Calculated properties

| compound | symmetry | system | functional | remark | E_f [eV atom⁻¹] | expt. |
|---|---|---|---|---|---|---|
| ZnInAsS | R3m | - | DFT-HSE06 | - | -0.55 | - |
| Cs4Cd4P2BiSb | P4mm | 1 + 1 superlattice | PET-OMat-S (machine-learned potential) | - | -0.32 | - |
| Zn2C3 | C2/m | - | vdW-DF2 | doubtful: this method may have relaxed the cell to another structure than the given one | 0.42 | - |
| Pt2Ge2TeSe | P21 | 2 + 2 superlattice | DFT-HSE06 | - | -0.60 | - |
| Hf6FeSe2 | P-62m | - | DFT-r2SCAN | - | -0.57 | - |
| Sc3Hf | P21/m | - | DFT-PBEsol | - | 0.01 | - |
| VZnAl2 | I-4m2 | - | DFT-PBEsol | - | -0.18 | - |
| CaCdP | C2/m | - | PET-OMat-S (machine-learned potential) | - | -0.70 | - |
| InAl2GaAsPSb2 | P1 | (1,1) superlattice | DFT-PBEsol | - | -0.22 | - |
| Zr2Al3 | Fdd2 | - | AM05 | doubtful: it includes the strain energy of another functional's geometry | -0.53 | formation enthalpy -270 kJ/mol, or -0.57 eV/atom (Knudsen effusion) |
| FrKAgAuTe2 | P-3m1 | (2,2) superlattice | DFT-r2SCAN | - | -0.76 | - |
| PuGa2 | P6/mmm | - | PET-OMat-S (machine-learned potential) | - | -0.45 | formation enthalpy -189.9 kJ/mol (solution calorimetry) |